crystal & symmetry & system & functional & remark & theoretical minimum direct band gap [eV] & experiment \\
\hline
HfZrO4 & I41/a & - & TPSS & - & 4.440 & - \\
theta-Al2O3 & C2/m & - & HSE06@PBE & - & 6.460 & Al2O3 (α, R-3c): band gap 8.8 eV (direct) \\
Mg2Sn & - & (111) surface slab, ≈12-Å-thick layer & PBE & doubtful: the gap is so narrow that the bands may be crossed or inverted & 0.894 & - \\
InAl4P3As2 (010) surface & Cm & 8.0-Å-thick slab & HSE06 & - & 2.226 & - \\
ordered Hf0.5Ti0.5S2 (010) surface & Pc & 12.4-Å-thick slab & PBE & - & 0.998 & - \\
ordered In0.5Al0.5P (11-20) surface & P3m1 & 18.0-Å-thick slab & HSE06@PBE & - & 2.309 & In0.5Al0.5P (alloy, F-43m): smallest direct gap 2.69 eV (film, 5 K) \\
SnPtS4 & P2/m & isolated sheet, 2 layers thick & HSE06@PBE & - & 2.185 & - \\
Mg2CdO3 (010) surface & Immm & 6.7-Å-thick slab & PBE & - & 1.902 & - \\
ordered Mg0.5Zn0.5Se & - & (11-20) surface slab, film thickness ~8 Å, {110}-oriented with respect to the parent cubic axes, Te in place of the outermost Se & PBE & - & 2.223 & - \\
ferroelectric LiNbO3 (11-20) surface & R3c & 10.3-Å-thick slab & HSE06@PBE & - & 5.052 & bulk LiNbO3 (R3c): smallest direct gap 4.0 eV (single crystal, 298 K, direct transition) \\
PbSn2SSe2 (10-10) surface & P-3m1 & 10.9-Å-thick slab & PBEsol & - & 0.207 & - \\
B3Sb2As (100) surface & Imm2 & 3.6-Å-thick slab & LDA & - & 1.352 & - \\